CMgMn₂ (R3m, no. 160) | SevenNet-0 (machine-learned potential) | bulk modulus: 175 GPa
MgAg2SnS4 (P-42m) | SevenNet-l3i5 (machine-learned potential) | shear modulus (Hill average): 15.12 GPa | Young's modulus (Hill average): 41.30 GPa | elastic constant C11: 60.81 GPa | elastic constant C12: 46.67 GPa | elastic constant C13: 44.29 GPa | elastic constant C33: 69.79 GPa
Au₂GaMn (Fm3̄m, no. 225), keeping the MnRh₂Ga lattice | HSE06 | density of states within about 0.2 eV of the Fermi level: 0.259 states/eV per atom | spin polarisation near the Fermi level: -23.69 % | largest spin moment on one atom: 4.116 μB
Sr4Li3AgTe4F4 (I-42m) | PBEsol | calculated smallest direct gap: 2.399 eV
C₄Cl₆ (C2/m, no. 12) | LDA (remark: doubtful: it relaxed to a cell whose proportions differ from the given one's by over 8%) | mean electron effective mass: 1.24 m_e
La₂NiO₆Zn (C2/m, no. 12) | r2SCAN (remark: doubtful: it includes the strain energy of another functional's geometry) | formation energy: -2.6 eV/atom
rock-salt GeSe (Fm-3m) | MACE-MPA-0 (machine-learned potential) | formation energy: -0.2 eV/atom; vs lab value: GeSe (Pnma): formation enthalpy -50.3 kJ/mol (298.15 K)
Ni₃Y (R3̄m, no. 166) | PBEsol | volume: 14 Å³/atom; vs lab value: volume 14.57 Å³/atom (diffraction)
ordered TaSnS₃.₅Se₀.₅ (P3m1, no. 156), external pressure of 2 GPa | r2SCAN+D3(BJ)-ATM+SOC | density of states within about 0.4 eV of the Fermi level: 0.292 states/eV per atom
Sc2ZrIn (P4/mmm) | HSE06 (remark: without LO-TO splitting) | highest zone-center phonon frequency: 211 cm-1
ordered MoOI₀.₅Cl₃.₅ (P1, no. 1) | r2SCAN+rVV10 (remark: doubtful) | hole mass (harmonic mean over directions): 3.046 m_e
B₃PTa₄ (R3̄m, no. 166), keeping the Ta₄C₃P lattice | r2SCAN+SOC | density of states within about 0.2 eV of the Fermi level: 0.320 states/eV per atom
CdPb₄S₄Te (I4/m, no. 87) | TPSS (remark: doubtful: it includes the strain energy of another functional's geometry) | formation energy: -0.5 eV/atom
Hf₂O₈TiV (Imm2, no. 44) | r2SCAN | calculated band gap: 0.2 eV
ordered Cd₀.₄Hg₀.₆Te (I4̄m2, no. 119) | revTPSS | formation energy: -0.2 eV/atom
SnTi₆Zn (P4/mmm, no. 123), -0.75% (001) biaxial strain | r2SCAN | density of states within about 0.2 eV of the Fermi level: 1.003 states/eV per atom | energy relative to the unstrained cell: 1.110 meV/atom | mean in-plane stress, positive in tension: -1.243 GPa